First-principles data

Sc2SiS (R-3m, No. 166) by DFT-HSE06 => calculated E_gap 0.00 eV
LuNiGa5 (P4/mmm), +4.5% biaxial strain in the (001) plane, other dimensions held by MS-B86bl => density of states within about 0.2 eV of the Fermi energy 0.389 states/eV per atom
Sn3ZnS4 (Pm-3m, No. 221) by DFT-PBEsol => density of states within about 0.2 eV of the Fermi energy 0.210 states/eV per atom, G_VRH 28.46 GPa, Young's modulus (Voigt–Reuss–Hill average) 74.49 GPa, C11 146.6 GPa, C12 24.05 GPa, C44 16.05 GPa
CuInSn2O6 (R3, No. 146), -1% uniaxial deformation along [11-20] by OFR2 (remark: doubtful: the average over energy may be far from the value at the Fermi level itself, and can even change the other way) => density of states within about 0.2 eV of the Fermi energy 0.701 states/eV per atom
CH3BrClF (Pnma, No. 62) by r²SCAN+rVV10 => calculated minimum direct band gap 2.975 eV
PbRuO3 (Pnma, No. 62), 4 GPa by DFT-HSE06 (remark: doubtful: the cell isn't fully relaxed) => density of states within about 0.4 eV of the Fermi energy 0.182 states/eV per atom, spin polarization around the Fermi energy -98.82 %, largest single-site spin moment (m_max) 1.229 μB
Rb2Ag2ZrSe4 (C222, No. 21), 4 GPa by DFT-HSE06 => calculated minimum direct band gap 2.786 eV, median photon energy hν for optical transitions 6.234 eV
Rh7Ge (Pmm2) by PBEsol+DMFT => largest paramagnetic-state d-shell local moment at long times 0.165 μB, maximum short-time (τ = 0) d-shell moment 1.319 μB, mass enhancement factor 1.226
CaAuBi (P6_3/mmc, No. 194) by DFT-r2SCAN => ΔHf -0.72 eV per atom
ZrSnPt3Se10 (P3m1), -0.8% biaxial strain in the (0001) plane by rVV10 => mean atomic volume 23.5 A^3/atom
Rb2KI3Br6 (C2/m, No. 12) by DFT-HSE06 => calculated E_gap 2.90 eV
ZrTi4S10 (P-3m1) by DFT (LDA) => mean atomic volume 18.0 A^3/atom
Ti2Br3ClI2 (Pm), +4.5% shear strain between [001] and [010] by r²SCAN+D3(BJ) => total energy per atom referenced to zero strain 1.099 meV atom⁻¹, shearing stress 0.261 GPa
Pb3CdSe4 (Amm2, No. 38), 4 GPa by DFT-r2SCAN => strong-absorption onset (α = 10 μm⁻¹) 1.701 eV, reflectance R at λ = 589 nm 48.41 %, refractive index at a wavelength of 193 nm 1.160, imaginary refractive index (193 nm) 1.978
Sc2Te3 (Fmm2, No. 42) by RPA@r²SCAN => ΔHf -1.36 eV per atom
InAl3Sb2As2 (R3m) by MACE-MPA-0 (machine-learned potential) => G_VRH 23.17 GPa, Young's modulus (Voigt–Reuss–Hill average) 60.52 GPa, C11 85.47 GPa, C12 34.23 GPa, C13 32.36 GPa, C33 100.5 GPa
Mn3Ge (Pm-3m), +4.5% shear strain between [001] and [110] by DFT-r2SCAN => density of states within about 0.2 eV of the Fermi energy 0.618 states/eV per atom, average Fermi velocity 2.720 10⁵ m/s, spin polarization around the Fermi energy -36.89 %, largest single-site spin moment (m_max) 3.106 μB [experiment: Mn3Ge (P63/mmc): ordered moment = 2.5 μB (for Mn, roughly, at 100 K, by neutron diffraction, on a powder)]
BaAlGeH (P3m1, No. 156), +1% uniaxial deformation along [0001] by DFT-PBEsol (remark: doubtful) => static dielectric constant 20.3
WRu4NiAl2 (R-3m, No. 166), ε_biax = +2.4% in the (10-10) plane, all other strains zero by DFT-r2SCAN => density of states within about 0.2 eV of the Fermi energy 0.687 states/eV per atom, mean biaxial stress (tension positive) 12.70 GPa
MnTe (I4/m, No. 87) by PBEsol+DMFT => largest paramagnetic-state d-shell local moment at long times 4.082 μB, maximum short-time (τ = 0) d-shell moment 4.155 μB
Ti6Ga2C (P4/mmm) by BEEF-vdW => ΔHf -0.47 eV per atom
SbNO (I2_12_12_1, No. 24) by SevenNet-l3i5 (machine-learned potential) => incompressibility 22 GPa
CoNiCu3 (Imm2, No. 44), 20 GPa by SevenNet-0 (machine-learned potential) => mean atomic volume 10.4 A^3/atom
AgHF2 (P63/mmc), +2.4% biaxial strain in the (0001) plane, other dimensions held by DFT-PBEsol => calculated E_gap 1.48 eV
TbPtC2 (Amm2, No. 38), -1% uniaxial deformation along [100] by DFT-PBEsol (remark: doubtful) => density of states within about 0.2 eV of the Fermi energy 1.889 states/eV per atom
In3Sn (P6_3/mmc, No. 194) by DFT-PBEsol => reflectance R at λ = 589 nm 91.89 %, refractive index at a wavelength of 589 nm 0.905, imaginary refractive index (589 nm) 6.402, refractive index at a wavelength of 193 nm 0.147, imaginary refractive index (193 nm) 1.889
PbVNO2 (P4/mmm, No. 123) by CHGNet 0.3.0 (machine-learned potential) (remark: without LO-TO splitting) => highest-frequency Γ mode without LO–TO splitting 438 cm^-1
LiH4PCO3 (P2_1/c, No. 14), -2.4% uniaxial deformation along [010] by r²SCAN+D3(BJ) => calculated E_gap 6.54 eV
Ga3AlN3P (R3m, No. 160) by SevenNet-l3i5+D3(BJ) (machine-learned potential) (remark: without LO-TO splitting) => highest-frequency Γ mode without LO–TO splitting 572 cm^-1
Sc5Pt4Sn (P4/mmm, No. 123), +1.6% uniaxial deformation along [100] by DFT-r2SCAN => calculated density 9.896 g/cm³, nearest-neighbor distance averaged over all atoms 2.876 Å, longest Sc–neighbour distance in the first coordination sphere 3.322 Å
TaPt2Se3Te3 (Cm), at 2 GPa by r²SCAN+D3(BJ) => lattice parameter along the a axis 18.93 Å, cell length b 3.748 Å, c-axis length 5.957 Å, calculated density 9.359 g/cm³, nearest-neighbor distance averaged over all atoms 2.563 Å, shortest Ta–neighbor distance in the first coordination shell 2.453 Å
LuI3 (P6_3/m, No. 176), shear strain of +3.6% between the [0001] and [11-20] directions by r²SCAN+D3(BJ) => directionally averaged hole effective mass (harmonic mean) 0.487 m_e, total energy per atom referenced to zero strain 1.465 meV atom⁻¹, shearing stress 0.294 GPa